First-principles data

monoclinic Pd2PtCoSi4 in Pm, uniaxially strained by +1% along [010] | MACE-MPA-0 (machine-learned potential) | volume per atom 14.2 Å³/atom
trigonal Zn5BeS5Te in P3m1 | MACE-MPA-0 (machine-learned potential) | volume per atom 20.6 Å³/atom
rhombohedral cobalt(III) fluoride in R-3c | PBE | volume per atom 12.2 Å³/atom; vs experiment: volume 12.09 Å³/atom (diffraction)
hexagonal ZnHgSe2 in P63mc, P3m1 site ordering, fraction of unlike pairs = 50% | PBE | volume per atom 27.1 Å³/atom
rhombohedral Al2NP in R3m | PBEsol | volume per atom 15.0 Å³/atom
cubic perovskite barium plumbate | PBEsol | volume per atom 15.7 Å³/atom; vs experiment: BaPbO3 (C2/m): volume 15.47 Å³/atom (diffraction)
orthorhombic GeSi3O8 in Cmmm, (001) biaxial strain, ε = -0.8% | PET-OMAD-S+D3(BJ) (machine-learned potential) | volume per atom 8.0 Å³/atom
orthorhombic CuAgO in Cmme | PBE+D3 | volume per atom 15.5 Å³/atom